Task: estimate the PBEsol result for orthorhombic NiGe (-2.25% uniaxial strain parallel to [100]).
Answer: volume 13.1 Å³/atom
Experiment gives unstrained NiGe (Pnma) a volume of 13.40 Å³/atom (diffraction).

Task: estimate the LDA result for BSb [P-6m2].
Answer: volume 21.9 Å³/atom

Task: estimate the GFN1-xTB (tight binding) result for trigonal ordered In0.5Ga0.5N [P3m1] (+2.4% (0001) biaxial strain).
Answer: volume 15.4 Å³/atom

Task: estimate the PBEsol result for trigonal ordered Ge0.875Si0.125 [P3m1] (+1% (0001) biaxial strain).
Answer: volume 22.9 Å³/atom

Task: estimate the PBE+D3 result for Sn2GeGa [Cm].
Answer: volume 23.6 Å³/atom

Task: estimate the r2SCAN result for LiNbO3-type InFeO3 (+1% (11-20) biaxial strain) (remark: not the ground state).
Answer: volume 11.6 Å³/atom
Experiment gives unstrained InFeO3 (P63/mmc) a volume of 11.67 Å³/atom (296 K, diffraction).

Task: estimate the LDA result for cubic Ba2 Ir1 O6 Sr1 [Fm-3m] (remark: not the ground state; doubtful).
Answer: volume 14.9 Å³/atom
Experimentally, Ba2 Ir1 O6 Sr1 (R-3m) has a volume of 15.63 Å³/atom (298 K, diffraction).

Q: What does PET-OMat-S (machine-learned potential) give for rhombohedral ordered Ru3Ge0.5Si0.5 [R-3m]?
A: The volume is 14.0 Å³/atom.

Q: What does PET-OMAD-S (machine-learned potential) give for wurtzite CdS [P63mc]?
A: The volume is 24.8 Å³/atom.
In experiments on it, the volume is 25.12 Å³/atom (diffraction).

Q: What does PBEsol give for trigonal Ag1 I3 Na2 [P-3m1]?
A: The volume is 30.6 Å³/atom.

Task: estimate the LDA result for fcc Co (FM state).
Answer: volume 10.1 Å³/atom
In the lab, Co (Fm-3m) shows a volume of 11.17 Å³/atom (diffraction).

Q: What does r2SCAN give for C40 TaSi2 (-3% uniaxial strain parallel to [1-100])?
A: The volume is 14.1 Å³/atom.
In experiments on unstrained TaSi2 (P6422), the volume is 14.47 Å³/atom (diffraction).

Q: What does SevenNet-l3i5 (machine-learned potential) give for wurtzite BeO [P63mc] (+3% uniaxial strain along [0001])?
A: The volume is 7.1 Å³/atom.
Experimentally, unstrained BeO (P63mc) has a volume of 6.90 Å³/atom (diffraction).

Q: What does PET-MAD-S 1.6 (machine-learned potential) give for InAlBi2 [P-4m2] (+1.6% biaxial strain in the (001) plane)?
A: The volume is 35.7 Å³/atom.

Task: estimate the PBEsol result for Pt3PdGeSi3 [Pm] (+1.5% biaxial strain in the (010) plane).
Answer: volume 15.4 Å³/atom

Task: estimate the PBEsol result for hexagonal Co1 Fe1 [P-6m2] (+1% uniaxial strain parallel to [0001]) (remark: doubtful).
Answer: volume 9.9 Å³/atom
When unstrained Co1 Fe1 (Pm-3m) is measured, the volume is 11.66 Å³/atom (diffraction).